Task: estimate the PBEsol result for ordered In0.8Ga0.2Sb in Imm2, #44 (remark: without LO-TO splitting).
Answer: maximum zone-center phonon frequency (no LO-TO splitting) 204 cm-1

Task: estimate the PBE+D3 result for hexagonal ZnTe in P63mc, #186.
Answer: average volume per atom 29.3 Å3/atom
Experimentally, ZnTe (P63mc) has a volume of 27.59 Å³/atom (diffraction).

Task: estimate the PET-OMat-S (machine-learned potential) result for a neutral S vacancy (site 3 of 4) in W3S4Se2 in Cm (27-atom cell, from the pure elements) (remark: doubtful: it includes the strain energy of another functional's geometry).
Answer: E_f 3.09 eV

Q: What does PET-OMAD-S (machine-learned potential) give for ordered TaAs0.25P0.75 in C2, #5?
A: The formation energy from the elements is -0.91 eV per atom.

Q: What does PBEsol give for a neutral H interstitial in RuO2 in P42/mnm (24-atom cell, O-rich)?
A: The E_f is -0.22 eV.

Task: estimate the r2SCAN result for a neutral Al vacancy (next to 8 Al, 2 Nb and 2 W) in NbWAl6 in P4/mmm (32-atom cell).
Answer: mean outward NN displacement Δr around the defect -0.054 Å and maximum atomic displacement in the host lattice 0.134 Å

Task: estimate the LDA result for a two-dimensional crystal of InGaSeTe in P3m1, #156 (3-layer-thick film).
Answer: cleavage energy Ecl 0.29 J m-2

Task: estimate the PBE result for BaNb2O6 in P-31m, #162.
Answer: mass density 4.859 g/cm^3, average nearest-neighbor distance 2.082 Å, length of lattice vector a 5.377 Å, cell parameter along the c axis 5.720 Å and average nearest-neighbor distance around Nb (CN = 6) 2.000 Å
In the lab, BaNb2O6 (phase not stated) shows a density of 5.44 g/cm³.

Q: What does PBEsol give for a neutral Li interstitial in PbBi2TiO6 in R3 (30-atom cell, from the pure elements)?
A: The E_f is -0.65 eV.

Q: What does optB88-vdW give for a (110)-oriented MoGeSi surface in I4mm, #107 (9.3 Å thick film)?
A: The vacuum work function is 4.41 eV.

Q: What does PBEsol give for substitutional gold on the zinc site in LN-type ZnTiO3 (1-in-8 replacement)?
A: The length of lattice vector a is 5.110 Å, the cell parameter along the c axis is 13.78 Å, the average distance from the impurity site to the 6 nearest atoms is 2.282 Å and the relative change in mean atomic volume is 1.655 %.

Task: estimate the PBE result for a (11-20)-oriented MgGeN2 surface in P3m1, #156 (9.6 Å thick film).
Answer: calculated band gap Eg 0.81 eV
In experiments on MgGeN2 (Pna21), the band gap is 4.28 eV (film, optical transmittance).

Q: What does PBEsol give for Na4ZrSnSe6 in P1, #1?
A: The me* is 0.32 m_0.

Q: What does MACE-MPA-0 (machine-learned potential) give for a (10-10)-oriented NiFe surface in R-3m, #166 (4.4 Å thick film)?
A: The surface formation energy is 2.14 J m-2.

Task: estimate the PBEsol result for a neutral Al-on-Y antisite in YScAlN3 in P3m1 (24-atom cell, from the pure elements) (remark: doubtful: it includes the strain energy of another functional's geometry).
Answer: E_f 1.80 eV

Q: What does MS2 give for a (001)-oriented B1 InN surface (13.9 Å thick film) (remark: doubtful)?
A: The vacuum work function is 4.27 eV.

Q: What does PBEsol give for Ba2Mg4PbSb3 in P-4m2?
A: The formation energy from the elements is -0.57 eV per atom.

Q: What does vdW-DF-cx give for a neutral vacant phosphorus site (site 6 of 6) in ordered Ga0.5Al0.5P in P3m1, #156 (36-atom supercell) (remark: doubtful)?
A: The total spin magnetic moment of the cell is 0.250 Bohr magnetons and the largest atomic spin magnetic moment is 0.050 Bohr magnetons.

Q: What does PBE give for a neutral vacant cadmium site in MgCd2STe2 in I-4m2, #119 (30-site supercell, all Δμ = 0 relative to the elemental phases)?
A: The E_f is 2.70 eV.

Q: What does PBEsol give for a (100)-oriented Na3HF2 surface in C2/m, #12 (15.1 Å thick film) (remark: doubtful: it includes the strain energy of another functional's geometry)?
A: The surface formation energy is 0.56 J m-2.

Q: What does LDA give for HfSnSe4 in Pc, #7 (remark: doubtful: it includes the strain energy of another functional's geometry)?
A: The formation energy from the elements is -0.73 eV per atom.

Task: estimate the revPBE+SOC result for a (100)-oriented TiNb surface in Cmmm, #65 (6.5 Å thick film).
Answer: vacuum work function 3.36 eV

Task: estimate the PET-OMAD-S (machine-learned potential) result for the (10-10) surface of GaSc2N3 in P-3m1 (5.5 Å film).
Answer: surface formation energy 2.12 J m-2

Q: What does PET-OMat-S (machine-learned potential) give for a neutral vacant strontium site in rock-salt SrSe (Se-rich limit, 32-atom supercell)?
A: The E_f is 2.20 eV.

Q: What does r2SCAN give for the (100) surface of LaFeSi in P4/nmm (4.0 Å film) (remark: doubtful)?
A: The vacuum work function is 2.94 eV.
Measurements on LaFeSi (P4/nmm) find a work function of 3.2 eV (powder).

Q: What does LDA give for Hf2S3Se in Cm?
A: The hole effective mass (harmonic mean over directions) is 0.370 m_0.

Q: What does r2SCAN give for the (010) surface of CoNiAs2 in Pnnm (12.5 Å film)?
A: The vacuum work function is 5.05 eV.

Q: What does PET-MAD-S 1.6 (machine-learned potential) give for Ba3Sc2S6 in I4/mmm, #139?
A: The formation energy from the elements is -2.39 eV per atom.

Q: What does PBE give for a (010)-oriented α-Ga surface (11.7 Å thick film)?
A: The calculated band gap Eg is 0.00 eV.
Experimentally, bulk Ga (Cmce) has a band gap of 0 eV (a metal, no gap).

Task: estimate the PET-OMat-S+D3(BJ) (machine-learned potential) result for a two-dimensional crystal of In3GaTe2Se2 in Cm, #8 (1-layer slab).
Answer: formation energy from the elements -0.31 eV per atom

Q: What does PBEsol give for B1 CeAs?
A: The electronic DOS in a window of about ±0.4 eV centered on the Fermi energy is 4.061 states/eV per atom, the degree of spin polarisation around EF is 51.29 % and the largest atomic spin magnetic moment is 0.518 Bohr magnetons.
In the lab, it shows an ordered moment of 0.68 μB (for Ce, at T = 0).

Task: estimate the PBEsol result for ordered W0.5Mo0.5N in P3m1, #156.
Answer: c13 252.0 GPa, c33 685.0 GPa and c44 49.47 GPa